Computed values

formula  symmetry  theory  remark  formation energy [eV/atom]  experimental value
rutile-type IrO2  -  DFT (PBE)  -  -0.80  formation enthalpy = -241.5 kJ/mol (298 K)
Heusler HfNi2Al  Fm-3m, cubic  DFT (PBEsol)  -  -0.66  formation enthalpy = -232.8 kJ/mol (high-temperature direct synthesis calorimetry)
TiZr2NbN4  P-6m2, hexagonal  DFT (PBEsol)  -  -1.69  -
RuIrAgTi  P3m1, trigonal  PET-MAD-S 1.6 (machine-learned potential)  -  0.04  -
Mo3TiN4  Pm-3m  DFT (PBE)  -  -0.52  -
3C-SiC  F-43m, cubic  DFT-LDA  doubtful: it includes the strain energy of another functional's geometry  -0.29  formation enthalpy = -62.7 kJ/mol (3C, 298 K)
CsS2  I4/mmm, tetragonal  DFT (PBE)  doubtful: it includes the strain energy of another functional's geometry  -0.55  -
InGaNAs  Pmm2, orthorhombic  DFT (PBE)  doubtful: it includes the strain energy of another functional's geometry  0.06  -
MoCu2Al  F-43m, cubic  AM05  doubtful: it includes the strain energy of another functional's geometry  0.18  -
Ca2PBr  R-3m, rhombohedral  PET-OMat-S (machine-learned potential)  -  -1.63  -
ScAlN2  P3m1  PET-MAD-S 1.6 (machine-learned potential)  -  -1.69  -
Cs2GeF6  Fm-3m  r2SCAN meta-GGA  -  -3.02  -
TiWRuNi  F-43m, cubic  PET-OMat-S (machine-learned potential)  -  -0.09  -
IrCu2  I4/mmm  PET-OMat-S (machine-learned potential)  -  0.14  -
VMoN2  Imm2, orthorhombic  DFT (PBE)  -  -0.80  -
delta′-LiAl3  -  SevenNet-0 (machine-learned potential)  -  -0.11  -